We ran rev-vdW-DF2 on a sheet of WSe2 (two layers, parallel, Se over Se) and found that its EA is 3.84 eV.
When AlFeCo2 (space group P4/mmm) is calculated with PBEsol, the net spin moment is 1.20 Bohr magnetons per atom. In the lab, AlFeCo2 (Heusler, Fm-3m) shows a saturation moment per atom of 1.24 μB.
When AgPt (space group P3m1) (2 + 2 superlattice) is calculated with rSCAN, the near-Fermi-level density of states (DOS, window half-width ≈ 0.4 eV) is 0.656 states/eV per atom.
When Ru2Cu (space group P-3m1, no. 164) is calculated with PBEsol, the mean atomic volume is 13.0 A^3/atom.
When K4BrClI2 (space group P21/m) (2 + 2 superlattice) is calculated with LDA, the mean atomic volume is 34.4 A^3/atom.
When PbHfO3 (space group P4mm, no. 99) is calculated with PBEsol, the directional harmonic mean hole mass ⟨1/mh*⟩⁻¹ is 0.549 m_0.
When ZrSnSe4 (space group P2/m, no. 10) is calculated with PBE+D3(BJ), the avg. distance from Se to its 3 NNs is 2.720 Å.
We ran r2SCAN on AgCu2Sn (space group Pmm2, no. 25) (remark: doubtful: it includes the strain energy of another functional's geometry) and found that its formation energy is 0.10 eV/atom.
When EuTl2 (space group P63/mmc) is calculated with LAK, the max. atomic spin moment ms is 6.504 Bohr magnetons.
When GeO2 (space group I41/amd, no. 141) is calculated with r2SCAN, the mean atomic volume is 10.4 A^3/atom. Measurements on GeO2 (P42/mnm) find a volume of 9.20 Å³/atom (diffraction).
We ran PBEsol+D3(BJ) on InGa2AlAs2P2 (space group Pm) (2 + 2 superlattice) and found that its conduction-band effective mass is 0.09 m_0.
When MnFeCoNi (space group Pmmm, no. 47) (2 + 2 superlattice) is calculated with PBE, the formation energy is 0.06 eV/atom.
When a sheet of InTe (two layers, parallel, Te over a hollow) is calculated with HSE06, the theoretical minimum direct band gap is 1.637 eV.
When Ga4AsPSb2 (space group P-4m2, no. 115) (1 + 1 superlattice) is calculated with PBE, the density is 5.016 g/cm3, the mean distance to the closest neighbouring atom is 2.531 Å, the unit-cell parameter a is 4.189 Å, the c-axis lattice parameter is 11.85 Å, the avg. distance from P to its 4 NNs is 2.465 Å and the avg. distance from As to its 4 NNs is 2.522 Å.
When NiFe2Co (space group P-6m2, no. 187) is calculated with r2SCAN, the near-Fermi-level density of states (DOS, window half-width ≈ 0.4 eV) is 1.010 states/eV per atom, the spin polarization ratio near the Fermi energy is -75.04 % and the max. atomic spin moment ms is 2.998 Bohr magnetons.
We ran PBEsol on a sheet of ZrSeTe (two layers, parallel, Se over Te) and found that its near-Fermi-level density of states (DOS, window half-width ≈ 0.2 eV) is 0.258 states/eV per atom.
We ran PBEsol on Mn3Fe3SnGe (space group P3m1) (2 + 2 superlattice) (remark: doubtful) and found that its formation energy is 0.00 eV/atom.
We ran PBE+D3(BJ) on a sheet of MoS2 (two layers, parallel, S over Mo) and found that its theoretical minimum direct band gap is 1.683 eV.
We ran rev-vdW-DF2 on SnGeTeSe (space group Pm, no. 6) and found that its directional harmonic mean hole mass ⟨1/mh*⟩⁻¹ is 0.255 m_0.
We ran PBE+D3(BJ) on a sheet of HfSTe (two layers, turned 180°, S over S) and found that its unit-cell parameter a is 3.753 Å, its mean distance to the closest neighbouring atom is 2.653 Å, its height difference Δz between the highest and lowest atoms is 9.577 Å and its center-to-center interlayer distance is 6.349 Å.
We ran MACE-MPA-0 (machine-learned potential) on K2Cu2MnCdS4 (space group P-4m2, no. 115) (1 + 1 superlattice) and found that its formation energy is -0.69 eV/atom.
When ordered Zr0.5Ti0.5 (space group P-6m2, no. 187) (1 + 1 superlattice) is calculated with PET-MAD-S 1.6 (machine-learned potential), the mean atomic volume is 20.7 A^3/atom.
We ran PBEsol on Al3PAsSb (space group Cm, no. 8) and found that its unit-cell parameter a is 13.52 Å, its cell length b is 4.077 Å, its c-axis lattice parameter is 5.764 Å, its density is 3.565 g/cm3, its mean distance to the closest neighbouring atom is 2.437 Å and its cell angle beta (conventional cell) is 115.2 °.
When BaSrZr2O6 (space group P4/mmm, no. 123) (1 + 1 superlattice) is calculated with rigid-ion Morse (force field), the mean atomic volume is 14.6 A^3/atom.